crystal; space group; system; theory; result; observed
Ru3O4; Pmn21; -; DFT-r2SCAN; "density 7.94 g/cm³; energy above competing phases 99 meV/atom; cohesive energy 5.25 eV/atom; states at Fermi level 0.51 per eV per atom"; -
BaSr3Ag4Bi4; P-3m1; (01-14) surface; r2SCAN+rVV10; surface energy 0.75 J/m²; -
Ag2MnCO2F6(201) slab; C2/m; -; DFT-r2SCAN; surface energy 0.35 J/m²; -
infinite-layer SrCuO2; P4/mmm; -; DFT-HSE06; "theoretical least direct gap 2.74 eV; density 5.75 g/cm³; energy above competing phases 27 meV/atom"; SrCuO2 (Cmcm): optical gap 1.42 eV (roughly, for light polarised along the Cu–O chains, at 300 K, by optical absorption and photoreflectance, on a single crystal), density 5.32 g/cm³ (single crystal, X-ray density)